Sb3AsO4F4 [P1] by r2SCAN+D3(BJ) (remark: doubtful: it relaxed to a cell whose proportions differ from the given one's by over 8%) → static relative permittivity 7.1
Mn2CoGa [F-43m], +3.6% biaxial strain in the (001) plane by DFT-r2SCAN (remark: without LO-TO splitting) → highest phonon wavenumber at q = 0 (without LO–TO splitting) 279 cm^-1
zinc-blende GaAs [F-43m] by N12-SX → computed bandgap energy 1.38 eV; vs measured: band gap 1.42 eV (sphalerite, 298 K)
potassium lutetium sulfide (KLuS2) [R-3m], at the lattice parameters of KInS2 by PET-OMAD-S (machine-learned potential) (remark: without LO-TO splitting) → highest phonon wavenumber at q = 0 (without LO–TO splitting) 241 cm^-1; vs measured: unstrained KLuS2 (R-3m): highest zone-centre phonon 287 cm⁻¹ (single crystal, 300 K, Raman)
SbAlSe3 [R3m] by optB86b-vdW → frequency of the lowest Γ-point optical mode (negative values denote imaginary frequencies) 54.88 cm^-1
ZnHfN2 [P3m1], uniaxially strained by +3% along [0001] by rev-vdW-DF2 → energy difference ΔE with respect to the unstrained lattice 10.75 meV/atom, uniaxial stress (tension positive) 9.605 GPa
TiCo4Cu3 [I4/mmm] by DFT-PBEsol → bulk modulus 192 GPa
SnGeSi3 [R3m] by DFT-r2SCAN (remark: doubtful: the gap is so narrow that the bands may be crossed or inverted) → computed Eg (direct) 0.038 eV
ScZrRuFe [F-43m] by DFT-HSE06 → cell volume per atom 16.0 Å³ per atom
NaGaAs [C2/m], at 6 GPa by PET-MAD-S 1.6 (machine-learned potential) → cell volume per atom 20.3 Å³ per atom
ZrTi2Ru3 [P4/mmm] by DFT-PBEsol → formation energy from the elements -0.68 eV/atom
Li2PbBr4 [C2/m] by DFT-PBEsol → formation energy from the elements -1.37 eV/atom
Pt5Ga [P-62m] by PET-OMat-S (machine-learned potential) → formation energy from the elements -0.20 eV/atom
Bi2OS2 [P4/nmm] by HSE06+D3 → lattice parameter a 3.927 Å, c-axis length 13.97 Å, density ρ 7.677 g/cm^3, mean nearest-neighbor separation 2.488 Å, shortest bond length from O to its first coordination sphere 2.327 Å, maximum distance from O to its first-shell neighbors 2.327 Å; vs measured: a = 3.961, c = 13.808 Å (powder XRD)
ZrMoSn2S8 [C2/m] by PET-MAD-S 1.6 (machine-learned potential) (remark: without LO-TO splitting) → highest phonon wavenumber at q = 0 (without LO–TO splitting) 350 cm^-1
YAlGe [P-62m] by DFT-HSE06 → computed bandgap energy 0.00 eV
RbCdClBr2 [P2_1/m] by WC → formation energy from the elements -1.47 eV/atom
ZnIn2TiO6 [R3], uniaxially strained by -4.5% along [0001] by DFT-PBEsol → frequency of the lowest Γ-point optical mode (negative values denote imaginary frequencies) 118.8 cm^-1, orientationally averaged electronic relative permittivity εr,∞ 5.585, mean long-wavelength refractive index 2.363, refractive index difference ne − no -0.174
CrIr3 [Pm-3m], +1% uniaxial strain along [111] by DFT-PBEsol → density of states within about 0.2 eV of the Fermi energy 0.717 states/eV per atom, avg. Fermi velocity vF 5.600 10⁵ m/s, DOS spin polarization near EF 40.82 %, maximum site-projected spin moment 1.656 μB, energy difference ΔE with respect to the unstrained lattice 2.850 meV/atom, uniaxial stress (tension positive) 6.693 GPa
TiPtCuAl [F-43m] by MACE-MPA-0 (machine-learned potential) → bulk modulus 164 GPa
In2Al3As2Sb3 [Imm2], at the lattice parameters of In2Ga3As2Sb3 by PET-MAD-S 1.6 (machine-learned potential) (remark: without LO-TO splitting) → highest phonon wavenumber at q = 0 (without LO–TO splitting) 345 cm^-1
MgTiTeO6 [P312] by DFT-HSE06 → effective mass of electrons 0.70 m_0
CeSnO4 [P4/mmm], under biaxial strain of -3% in the (001) plane by SevenNet-l3i5 (machine-learned potential) → cell volume per atom 12.1 Å³ per atom
Z-phase TaCrN [P4/nmm], +1% biaxial strain in (100), no Poisson relaxation by DFT-PBEsol → density of states within about 0.2 eV of the Fermi energy 0.347 states/eV per atom, energy difference ΔE with respect to the unstrained lattice 4.828 meV/atom, mean in-plane normal stress in the tension-positive convention 6.923 GPa